Computed values

K2AgAuH6 (I4/mmm)
functional: r2SCAN meta-GGA
hole effective mass mh* harmonically averaged over directions: 0.285 m₀
max. Γ phonon freq. (computed cell): 1865 cm-1
ΔH_mix relative to KAuH3 (I4/mmm) and KAgH3 (I4/mmm): -30.94 meV per atom

Ta3In (P4/mmm, no. 123), -2.4% biaxial strain parallel to (100)
functional: GGA-PBEsol
remark: without LO-TO splitting
highest phonon wavenumber at q = 0 (without LO–TO splitting): 189 cm-1

VTe2 (P-3m1, no. 164)
functional: GGA-PBEsol
net magnetization: 0.39 Bohr magnetons per atom

ordered GeS0.8Se0.2 (C2/m, no. 12)
functional: r2SCAN meta-GGA
average volume per atom: 20.2 Å³/atom

SnGeSi4 (P3m1, no. 156)
functional: vdW-DF3-opt2
calculated band-gap energy: 0.00 eV

Cd2Pb2STe3 (P3m1)
functional: DFT-LDA
remark: without LO-TO splitting
highest phonon wavenumber at q = 0 (without LO–TO splitting): 256 cm-1

MoVFeAl (P4mm)
functional: SevenNet-0 (machine-learned potential)
ΔHf: -0.19 eV atom⁻¹

L12 Pd3Sn (Pm-3m, no. 221)
functional: revTPSS
average volume per atom: 15.7 Å³/atom
experiment: volume 15.61 Å³/atom (diffraction)

Li2Ag2SeS (Pm, no. 6)
functional: r²SCAN+D3(BJ)
max. Γ phonon freq. (computed cell): 423.8 cm-1

SbAs3O4F4 (P1, no. 1)
functional: WC
calculated band-gap energy: 3.39 eV

MoSe3 (Pnma)
functional: DFT-LDA
remark: doubtful: it relaxed to a cell whose proportions differ from the given one's by over 8%
electronic DOS in a window of about ±0.4 eV centered on the Fermi energy: 0.274 states/eV per atom

HfIrCu (Cmcm, no. 63), (010) biaxial strain, ε∥ = +1.6%, ε⊥ = 0
functional: r2SCAN meta-GGA
average nearest-neighbor distance: 2.649 Å
shortest Ir nearest-neighbour distance: 2.648 Å
largest Ir–ligand distance in the first coordination shell: 3.146 Å

ZrTiTa2Ge2 (I4mm, no. 107)
functional: HSE06 hybrid DFT
electronic DOS in a window of about ±0.4 eV centered on the Fermi energy: 0.408 states/eV per atom

CdZnSeTe (I2_12_12_1, no. 24), at 6 GPa
functional: GGA-PBEsol
average volume per atom: 25.4 Å³/atom

Fe2CoNi3 (P2/m, no. 10)
functional: PET-OMat-S (machine-learned potential)
bulk elastic modulus: 178 GPa

In2GaAs2Sb (Cm)
functional: GGA-PBEsol
Hill shear modulus: 27.56 GPa
Hill Young's modulus EH: 70.58 GPa
VRH Poisson's ratio: 0.281
empirical Vickers hardness estimate: 4.161 GPa
longitudinal sound speed in the polycrystalline material: 4.016 km s⁻¹
isotropic aggregate VS: 2.218 km s⁻¹

TaPt2 (I4/mmm, no. 139)
functional: LAK
electronic DOS in a window of about ±0.4 eV centered on the Fermi energy: 0.342 states/eV per atom

Nb2RuN (P-6m2, no. 187)
functional: HSEsol
average volume per atom: 13.0 Å³/atom

LiScAuTl (F-43m, no. 216)
functional: GGA-PBEsol
remark: without LO-TO splitting
highest phonon wavenumber at q = 0 (without LO–TO splitting): 329 cm-1

Be2Zn5S5Te2 (R3m, no. 160)
functional: r2SCAN meta-GGA
remark: without LO-TO splitting
highest phonon wavenumber at q = 0 (without LO–TO splitting): 613 cm-1

Rb2ZrCl2I4 (C2/m, no. 12), +1.5% biaxial strain parallel to (001)
functional: PET-OMAD-S (machine-learned potential)
energy relative to the unstrained structure: 1.273 meV per atom
mean in-plane stress σ∥ (positive = tensile): 0.350 GPa

Y3RhAl3Sn2 (P-62m, no. 189)
functional: HSE12s
calculated band-gap energy: 0.00 eV

Ta3Cr (P4/mmm, no. 123), -1% biaxial strain parallel to (100)
functional: GGA-PBEsol
remark: without LO-TO splitting
highest phonon wavenumber at q = 0 (without LO–TO splitting): 262 cm-1

Hg6Se5S (C2, no. 5)
functional: r²SCAN+D3(BJ)
electron band mass: 0.61 m₀